How well do first-principles methods describe NdIr4B4 (P42/n)?

### Volume
| source | value | notes |
|---|---|---|
| r2SCAN+rVV10 | 12.85 Å³/atom | calculated |
| r2SCAN | 12.94 Å³/atom | calculated |
| PBE | 13.1 Å³/atom | calculated |
| measured | 12.81 Å³/atom | diffraction |